At the r²SCAN level, MgHf4TiNi6 (Imm2) (ε_biax = -1% in the (001) plane) shows a lattice parameter a of 4.329 Å, a unit-cell edge length b of 6.215 Å, a c-axis lattice parameter of 13.40 Å, a mass density of 10.48 g/cm³, a mean NN distance of 2.582 Å and a shortest Ni nearest-neighbour distance of 2.499 Å. According to r²SCAN, Mg2LaNi (Cmcm) has a lattice parameter a of 4.291 Å, a unit-cell edge length b of 10.09 Å, a c-axis lattice parameter of 8.210 Å, a mass density of 4.600 g/cm³ and a mean NN distance of 2.757 Å. Experimentally, it has a = 4.227, b = 10.303, c = 8.36 Å (diffraction, on the paper's own axes). At the r²SCAN level, Ti2TaV3C4 (P-3m1) shows a lattice parameter a of 3.044 Å, a c-axis lattice parameter of 14.50 Å, a mass density of 6.817 g/cm³ and a mean NN distance of 2.064 Å. At the HSE06+D3 level, C8H26Al2N4 (P-1) (ε_biax = +1% in the (001) plane) shows a lattice parameter a of 6.135 Å, a unit-cell edge length b of 6.901 Å, a c-axis lattice parameter of 8.505 Å, a mass density of 1.151 g/cm³, a mean NN distance of 1.180 Å and a shortest C nearest-neighbour distance of 1.091 Å. At the r2SCAN+D3(BJ) level, C2H6Se6 (P21/c) (external pressure of 6 GPa) shows a lattice parameter a of 7.356 Å, a unit-cell edge length b of 3.721 Å, a c-axis lattice parameter of 14.30 Å, a mass density of 4.422 g/cm³, a mean NN distance of 1.536 Å and a shortest C nearest-neighbour distance of 1.425 Å. At the PBEsol level, CuAgGeS3 (Cm) (ε_biax = -2.25% in the (001) plane) shows a lattice parameter a of 12.30 Å, a unit-cell edge length b of 3.702 Å, a c-axis lattice parameter of 5.635 Å, a mass density of 4.880 g/cm³, a mean NN distance of 2.257 Å and a shortest Ag nearest-neighbour distance of 2.473 Å. At the r2SCAN+D3(BJ) level, HfVPt2Se8 (P2/m) (collinear AFM, moments changing sign from one (001) plane to the next) shows a lattice parameter a of 6.219 Å, a unit-cell edge length b of 3.679 Å, a c-axis lattice parameter of 11.63 Å, a mass density of 7.808 g/cm³ and a mean NN distance of 2.538 Å. According to rVV10, C4N5Se3 (P-1) (external pressure of 4.5 GPa) has a lattice parameter a of 4.014 Å, a unit-cell edge length b of 8.322 Å, a c-axis lattice parameter of 9.768 Å, a mass density of 3.854 g/cm³ and a mean NN distance of 1.491 Å. According to r²SCAN, SrFeN2 (Cmce) (ε_biax = +2.25% in the (100) plane) has a lattice parameter a of 5.437 Å, a unit-cell edge length b of 11.22 Å, a c-axis lattice parameter of 7.521 Å, a mass density of 4.965 g/cm³, a mean NN distance of 1.967 Å and a shortest Fe nearest-neighbour distance of 1.739 Å. According to r²SCAN, TaW3 (Immm) (ε_biax = +1.5% in the (100) plane) has a lattice parameter a of 3.164 Å, a unit-cell edge length b of 4.587 Å, a c-axis lattice parameter of 9.202 Å, a mass density of 18.21 g/cm³, a mean NN distance of 2.770 Å and a shortest W nearest-neighbour distance of 2.764 Å. According to PBEsol, FeCo3 (P4/mmm) has a lattice parameter a of 2.788 Å, a c-axis lattice parameter of 11.18 Å, a mass density of 8.893 g/cm³ and a mean NN distance of 2.405 Å. According to r²SCAN, ordered Hf0.25Ti0.75O2 (Cm) has a lattice parameter a of 10.54 Å, a unit-cell edge length b of 3.845 Å, a c-axis lattice parameter of 7.657 Å, a mass density of 5.164 g/cm³, a mean NN distance of 1.943 Å and a lattice parameter β (conventional cell) of 111.1 degrees.